First-principles data

Calculations on MgSc₂ (Cmcm, orthorhombic) with DFT-r2SCAN yield a calculated electronic band gap of 0.00 eV.
With DFT-r2SCAN, we obtain for ZnCd₃Te₄ (Amm2, orthorhombic) (ε_[100] = -3%, uniaxial) a calculated electronic band gap of 1.06 eV.
With PBEsol+DMFT, we obtain for Ni₄PtMn (Cmmm, orthorhombic) (ε_[100] = -1.5%, uniaxial) a calculated electronic band gap of 0.00 eV.
Calculations on Ca2BrCl7 (P1) with PBE0 yield a calculated electronic band gap of 4.26 eV.
Measurements on In0.5Ga0.5N (alloy, wurtzite, P63mc) find a band gap of 1.75 eV (film, 295 K, optical absorption). With DFT-PBEsol, we obtain for GaInN₂ (I4̄2d, tetragonal) a calculated electronic band gap of 0.41 eV.
Calculations on GaAu₂Zr₃ (P4/mmm, tetragonal) with HSE03+SOC yield a calculated electronic band gap of 0.00 eV.
With optB86b-vdW+U, we obtain for Zn₇Se₄S₂Te (Cm, monoclinic) a calculated electronic band gap of 1.06 eV.
With r2SCAN+SOC, we obtain for ZrNbSi2Sb2 (P4mm) a calculated electronic band gap of 0.00 eV.
With HISS+SOC, we obtain for NaLi2BiBr6 (R-3) (+0.75% biaxial strain in the (0001) plane) a calculated electronic band gap of 3.52 eV.
With AM05, we obtain for Al₄Sc₃Ge₂ (P6̄2m, hexagonal) (in the Y₃Al₄Ge₂ lattice) a calculated electronic band gap of 0.00 eV.
Calculations on In₂YCsI₄Br₂ (P1, triclinic) with DFT-HSE06 yield a calculated electronic band gap of 2.99 eV.
Calculations on Heusler AlCu₂Ti (-1% equibiaxial strain in (110)) with r2SCAN+D3(BJ)-ATM yield a calculated electronic band gap of 0.00 eV.
Calculations on Cd₃MgS₄ (P4̄m2, tetragonal) with PBE0 yield a calculated electronic band gap of 3.27 eV.
With DSH, we obtain for Rb2HOBr (P21/m) (+1% uniaxial strain along [001]) a calculated electronic band gap of 7.53 eV.
With r2SCAN+D3(BJ), we obtain for In₅NP₃As (Imm2, orthorhombic) a calculated electronic band gap of 0.26 eV.
Calculations on Bi₄Ga₄CdTe (R3m, rhombohedral) (-1.5% equibiaxial strain in (112̄0)) with OFR2 yield a calculated electronic band gap of 0.00 eV.
In experiments on unstrained Al4SiC4 (hexagonal, P63mc), the band gap is 2.4 eV (single crystal, UV-Vis-NIR transmittance). With LC-ωPBE, we obtain for Al₄SiC₄ (P6₃mc, hexagonal) (ε_[112̄0] = +0.75%, uniaxial) a calculated electronic band gap of 6.67 eV.
Experiment gives NbAgO3 (phase not stated) a band gap of 2.8 eV (approximate). With DFT-HSE06, we obtain for NbAgO₃ (R3̄c, rhombohedral) a calculated electronic band gap of 2.44 eV.
Calculations on Al2AsSb (C222) with DFT-HSE06 yield a calculated electronic band gap of 1.74 eV.
With RS-DDH, we obtain for Al₃PAs₂ (I4̄m2, tetragonal) a calculated electronic band gap of 2.08 eV.
With DFT-PBEsol, we obtain for ZnMgSe₂ (P4̄m2, tetragonal) ((001) plane strained biaxially by +2.25%, remaining dimensions unchanged) a calculated electronic band gap of 1.55 eV.
In the lab, unstrained AlAs (F-43m) shows a band gap of 2.16 eV (approximate). With DFT-HSE06, we obtain for zinc-blende AlAs (F4̄3m, cubic) (ε_[110] = +1.5%, uniaxial) a calculated electronic band gap of 2.00 eV.
Calculations on Bi₂O₂S (P3̄m1, trigonal) with TM yield a calculated electronic band gap of 1.71 eV.
With DD-r2SCANH, we obtain for Sc3In3Ga2N8 (P2/m) (-1.2% biaxial strain in the (010) plane) a calculated electronic band gap of 2.59 eV.
Calculations on InAgLi₂ (F4̄3m, cubic) with HISS yield a calculated electronic band gap of 0.00 eV.
In experiments on Y2O3 (cubic, Ia-3), the band gap is 5.6 eV. Calculations on B-type Y₂O₃ with r2SCAN+D3(BJ) yield a calculated electronic band gap of 4.59 eV.
Calculations on ZrTeS₄ (P2/m, monoclinic) ([100]–[010] shear strain: +3.6%) with HSE06+D3 yield a calculated electronic band gap of 1.51 eV.
With MVS, we obtain for Bi₂Ga₃CuTe₂ (P4̄m2, tetragonal) a calculated electronic band gap of 0.33 eV.
With DFT-r2SCAN, we obtain for InAlO₃ (P6₃/mmc, hexagonal) a calculated electronic band gap of 1.94 eV.
Calculations on Ta4Nb4NiPd3 (I4mm) with HISS yield a calculated electronic band gap of 0.00 eV.
As measured, Al2GaN3 (alloy, P63mc) has a band gap of 4.87 eV (film, optical transmittance and reflectance). Calculations on Al₂GaN₃ (I4/mmm, tetragonal) (+1.6% equibiaxial strain in (001)) with GLLB-SC yield a calculated electronic band gap of 4.51 eV.
Calculations on AlIn₂Sb₃ (C222₁, orthorhombic) with HSE12 yield a calculated electronic band gap of 1.13 eV.